According to revPBE, NbSi6C7 in R3m has a near-Fermi-level density of states (DOS, window half-width ≈ 0.4 eV) of 0.149 states/eV per atom.

Experiment gives LaScO3 (Pnma) at ambient pressure a band gap of 6.0 eV (onset of optical conductivity). According to HSE06, trigonal LaScO3 in P3m1, no. 156 (at a pressure of 8 GPa) has a calculated minimum direct band gap of 5.579 eV.

At the AM05 level, rhombohedral ordered Hf0.5Zr0.5O2 in R-3m, no. 166 (at a pressure of 1.5 GPa) shows an electron effective mass of 0.82 m₀.

At the r2SCAN+rVV10 level, anhydrite (CaSO4) in Cmcm, no. 63 (+1% equibiaxial strain in (100), other strain components zero) (remark: doubtful) shows a directionally averaged hole effective mass (harmonic mean) of 3.572 m₀.

According to PBEsol, hexagonal TeSe in P63mc, no. 186 has a cell volume per atom of 42 Å3/atom.

According to RPBE, orthorhombic Mn2CuAl in Pmmm, no. 47 (remark: doubtful: it includes the strain energy of another functional's geometry) has a ΔEf of 0.0 eV atom⁻¹.

According to optB88-vdW, monoclinic ZrMoS4 in P2/m, no. 10 (at a pressure of 8 GPa) has a cell volume per atom of 18 Å3/atom.

At the PBEsol level, tetragonal MnCoAl2 in P4/mmm, no. 123 (+2.4% equibiaxial strain in (110), other strain components zero) shows a near-Fermi-level density of states (DOS, window half-width ≈ 0.2 eV) of 0.716 states/eV per atom, a mean Fermi speed of 2.685 10⁵ m/s, a DOS spin polarization near EF of -67.73 %, a largest on-site spin moment of 1.704 μB, a total energy per atom referenced to zero strain of 16.03 meV/atom and an average in-plane normal stress (+ tensile, − compressive) of 8.198 GPa.

According to PW91, 4H-ZnS (remark: doubtful: it includes the strain energy of another functional's geometry) has a ΔE relative to R3m of 0.19 meV/atom.

According to PBE, TiPtS4 in P2/m (on the lattice of TiPtSe4) has a calculated VBM–CBM gap of 0.2 eV.

Measurements on AlGa2N3 (alloy, P63mc) find a band gap of 4.09 eV (film, photoluminescence peak). According to PBE0@PBE, monoclinic AlGa2N3 in Cc, no. 9 (uniaxial strain ε = -1.5% along [100]) has a calculated minimum direct band gap of 4.472 eV.

According to SevenNet-l3i5 (machine-learned potential), rhombohedral TlScSSe in R3m, no. 160 has an elastic tensor component C44 of 20.87 GPa, a Poisson's ratio (Voigt–Reuss–Hill average) of 0.278, a polycrystalline longitudinal sound velocity of 3.500 km/s, a vt (polycrystal) of 1.942 km/s and a Debye temperature ΘD from the average sound velocity of 219.9 K.